PbAt2, two-dimensional (2D) nanosheet, two monolayers stacked with a 180° twist, astatine above astatine
functional: r2SCAN+rVV10
lattice parameter along the a axis: 4.604 Å
mean nearest-neighbour distance: 3.315 Å
thickness between the outermost atoms: 12.08 Å
centre-to-centre interlayer spacing: 8.116 Å

PbSe2 (I4/mcm)
functional: r2SCAN meta-GGA
lattice parameter along the a axis: 6.478 Å
c: 7.799 Å
D_calc: 7.409 g cm⁻³
mean nearest-neighbour distance: 2.653 Å
mean nearest-neighbor distance dNN(Se): 2.377 Å
experimental value: a = 6.427, c = 7.703 Å (powder X-ray diffraction)

CuNi2 (P-3m1)
functional: DFT (PBEsol)
lattice parameter along the a axis: 2.465 Å
c: 6.073 Å
D_calc: 9.400 g cm⁻³
mean nearest-neighbour distance: 2.447 Å
average distance from Cu to its 12 nearest neighbors: 2.479 Å

Po2Bi2S, sheet, two layers, turned 180°, Po over Po
functional: HSE06+D3
lattice parameter along the a axis: 4.282 Å
mean nearest-neighbour distance: 3.039 Å
thickness between the outermost atoms: 18.17 Å
centre-to-centre interlayer spacing: 11.05 Å

PbSnCo2Mn2Zr2 (P-4m2), superlattice with 1/1 periodicity
functional: r2SCAN meta-GGA
remark: not the ground state
lattice parameter along the a axis: 4.546 Å
c: 6.529 Å
average distance from Pb to its 8 nearest neighbors: 2.835 Å

PbLiNaGeCl6 (R3)
functional: HSE06 hybrid DFT
lattice parameter along the a axis: 7.085 Å
c: 19.81 Å
D_calc: 3.022 g cm⁻³
mean nearest-neighbour distance: 2.455 Å
average distance from Cl to its 4 nearest neighbors: 2.865 Å

InSb2Se, sheet, two layers, parallel, Sb over In
functional: r2SCAN+D3(BJ)
lattice parameter along the a axis: 4.055 Å
mean nearest-neighbour distance: 2.779 Å
thickness between the outermost atoms: 13.37 Å
centre-to-centre interlayer spacing: 8.107 Å

WC-type MoN (P-6m2)
functional: r2SCAN meta-GGA
lattice parameter along the a axis: 2.861 Å
c: 2.842 Å
D_calc: 9.062 g cm⁻³
mean nearest-neighbour distance: 2.179 Å
average distance from Mo to its 6 nearest neighbors: 2.179 Å
experimental value: a = 2.86, c = 2.8 Å (Bh (WC type)); MoN (hexagonal): density 9.2 g/cm³ (298 K)

GaIn3Se2S2 (Pm)
functional: DFT (PBEsol)
lattice parameter along the a axis: 4.477 Å
unit-cell parameter b: 3.962 Å
c: 10.63 Å
D_calc: 5.604 g cm⁻³
mean nearest-neighbour distance: 2.502 Å
lattice angle β of the conventional cell: 90.31 °

K2CAs2 (C2/m)
functional: HSE06 hybrid DFT
lattice parameter along the a axis: 7.078 Å
unit-cell parameter b: 6.921 Å
c: 6.896 Å
D_calc: 2.477 g cm⁻³
mean nearest-neighbour distance: 2.273 Å
lattice angle β of the conventional cell: 107.7 °

L12 Pt3Sn (Pm-3m)
functional: r2SCAN meta-GGA
lattice parameter along the a axis: 4.030 Å
D_calc: 17.86 g cm⁻³
mean nearest-neighbour distance: 2.850 Å
average distance from Sn to its 12 nearest neighbors: 2.850 Å
experimental value: a = 3.998 Å (Cu3Au type (L1_2), from Sn-rich two-phase alloys, X-ray diffraction)

Hf2MgC (R-3m)
functional: r2SCAN meta-GGA
lattice parameter along the a axis: 3.274 Å
c: 23.28 Å
D_calc: 9.062 g cm⁻³
mean nearest-neighbour distance: 2.506 Å
average distance from Hf to its 3 nearest neighbors: 2.258 Å